DFT results

formula, space group, case, theory, "ratio of coherences' conductivity κC to total lattice thermal conductivity at room temperature (Boltzmann equation, machine-learned force field) [%]", "relative weight of the four-phonon channel in the scattering of phonons that carry heat, from MLIP-based Boltzmann transport at room temperature [%]", phonon MFP at 50% of cumulative κL at room temperature from the Boltzmann transport equation with an MLIP [nm], BTE-calculated a-axis lattice thermal conductivity κL at room temperature using a machine learning potential (MLP) [W/(m K)], phononic thermal conductivity κph parallel to the crystallographic b axis at room temperature from the BTE with a machine learning potential (MLP) [W/(m K)], c-axis lattice thermal conductivity at room temperature from the Boltzmann transport equation with a machine-learned potential [W/(m K)], lab value
AlCrO3 (aluminum chromium oxide), R-3, temperature: 300, "Boltzmann equation in PET-OMat, on a structure that the potential relaxed and DFT didn't", 1.50, 2.8, 56.0, 26.19, 26.19, 28.62, -
SnW2O8 (tin tungsten oxide), P2/c, temperature: 300, "Boltzmann equation in PET-MAD, on a structure that the potential relaxed and DFT didn't", 3.32, 3.8, 68.5, 8.98, 7.75, 8.07, -
O6Si2Ti, P42/mnm, temperature: 300, "Boltzmann equation in PET-MAD, on a structure that the potential relaxed and DFT didn't", 6.51, 4.4, 19.7, 14.24, 14.24, 17.59, -
CdSnSb2 (cadmium tin antimonide), I-42d, temperature: 300, "Boltzmann equation in PET-MAD, on a structure that the potential relaxed and DFT didn't", 1.82, 15.3, 221.2, 7.15, 7.15, 7.46, -
La3GaSe6 (lanthanum gallium selenide), Cmc21, temperature: 300, "Boltzmann equation in PET-MAD, on a structure that the potential relaxed and DFT didn't", 9.77, 4.7, 40.8, 1.67, 1.38, 1.82, -
HgTe (mercury telluride), F-43m, temperature: 300, "Boltzmann equation in PET-MAD, on a structure that the potential relaxed and DFT didn't", 6.18, 65.5, 83.0, 1.35, 1.35, 1.35, "thermal conductivity = 0.02 W/(cm K), thermal conductivity = 2.14 W/(m K) (300 K, less the electrons' part, lattice conductivity quoted from Whitsett and Nelson)"
RbLaS2, R-3m, temperature: 300, "Boltzmann equation in PET-OMat, on a structure that the potential relaxed and DFT didn't", 3.16, 13.9, 18.3, 3.10, 3.10, 1.60, -
scheelite-type MoO4Pb, -, temperature: 300, "Boltzmann equation in PET-MAD, on a structure that the potential relaxed and DFT didn't", 26.82, 16.0, 2.8, 1.34, 1.34, 1.17, "thermal conductivity = 1.5 W/(m K) (same along a and c), thermal conductivity = 1.5 W/(m K) (along c)"
AgGaS2 (silver gallium sulfide), I-42d, temperature: 300, "Boltzmann equation in PET-MAD, on a structure that the potential relaxed and DFT didn't", 12.50, 26.6, 12.2, 1.05, 1.05, 0.88, "thermal conductivity = 1.5 W/(m K) (in the basal plane, 300 K), thermal conductivity = 1.4 W/(m K) (along c, 300 K)"
Ca2Sn3O8 (calcium tin oxide), P63mc, temperature: 300, "Boltzmann equation in PET-MAD, on a structure that the potential relaxed and DFT didn't", 7.20, 3.1, 39.8, 7.04, 7.04, 3.28, -
ZnTe, F-43m, "temperature: 300, grain: 20", "Boltzmann equation in PET-MAD, on a structure that the potential relaxed and DFT didn't", 0.98, 23.4, 741.7, 28.19, 28.19, 28.19, "thermal conductivity = 0.18 W/(cm K) (300 K, lattice part)"
Li2HfO3 (lithium hafnium oxide), Cmmm, temperature: 300, "Boltzmann equation in PET-MAD, on a structure that the potential relaxed and DFT didn't", 3.51, 12.2, 57.8, 14.94, 5.05, 15.62, -